First-principles data

With GFN1-xTB (tight binding), we obtain for GaAl4BP6 (space group Cm) an average volume per atom of 19.9 Å³ per atom.
With DFT-HSE06, we obtain for CaAg5In (space group I-4m2, no. 119) a formation energy of -0.20 eV per atom.
With SCAN, we obtain for Ti2PtPd (space group Cmmm) (remark: doubtful: it includes the strain energy of another functional's geometry) a formation energy of -0.91 eV per atom.
With PET-OMat-S (machine-learned potential), we obtain for B2Al2NAs2P (space group P1) a polycrystalline transverse sound velocity of 4.465 km s⁻¹ and a θ_D from elastic constants of 604.6 K.
Calculations on Ba2SrIn4O9 (space group R32, no. 155) with PBEsol+D3 (remark: doubtful: the cell and its end members may not have kept one structure) yield an energy of mixing ΔE_mix (reference states: Ba3In4O9 and Sr3In4O9, both in space group R32) of 15.45 meV atom⁻¹.
Calculations on CaLaNi2Si4 (space group Amm2, no. 38) (at 2 GPa) with DFT-PBEsol (remark: without LO-TO splitting) yield a top zone-centre optical mode of 412 cm⁻¹.
Calculations on ordered Hf0.5Zr0.5O (space group P321, no. 150) with DFT-PBEsol yield an average DOS within approximately ±0.4 eV of the Fermi level of 0.076 states/eV per atom, a polycrystalline shear modulus in the Voigt-Reuss-Hill approximation of 130.1 GPa, a Hill Young's modulus E_H of 326.1 GPa, a highest Γ-point phonon frequency of the simulation cell of 550.0 cm⁻¹, an energy of mixing ΔE_mix (reference states: ZrO and HfO, both in space group P-62m) of 0.880 meV atom⁻¹ and a ν_VRH of 0.254.
Calculations on Bi2O2Se (space group I4/mmm) (-1% uniaxial strain along [100]) with DFT-PBEsol yield an average volume per atom of 18.2 Å³ per atom. As measured, unstrained Bi2O2Se (I4/mmm) has a volume of 18.49 Å³/atom (diffraction).